Simulation summary

RuTiSr2O6 (I4/m, #87), (001) plane strained biaxially by -0.8%; MACE-MPA-0 (machine-learned potential); strain energy per atom 1.171 meV/atom; mean biaxial stress (tension positive) -1.897 GPa
InAgCs2Cl6 double perovskite (Fm-3m, #225); DFT-PBEsol; atomic volume 28.0 Å^3/atom; vs experiment: volume = 28.68 Å³/atom (213 K, diffraction)
InGaSc2N4 (P-42m), on the lattice of InGaAl2N4; DFT-PBE; lowest zone-centre optic mode frequency (negative when imaginary) 117.9 cm⁻¹
WSSe, sheet, +1.5% biaxial strain in its plane; DFT-PBE (remark: doubtful); ionization energy 5.74 eV
Al2Cd4AgIr (R3m, #160); DFT-PBE; near-Fermi-level density of states (DOS, window half-width ≈ 0.2 eV) 0.373 states/eV per atom
Al5P4As (I-4), +1.2% uniaxial strain along [001]; GFN1-xTB (tight binding); atomic volume 21.5 Å^3/atom
orthorhombic MgGeN2 (Pna2_1, #33), (001) plane strained biaxially by -0.75%; DFT-PBEsol; atomic volume 11.7 Å^3/atom
CuZrH6 (R-3m); PET-MAD-S 1.6 (machine-learned potential); lowest zone-centre optic mode frequency (negative when imaginary) -197.5 cm⁻¹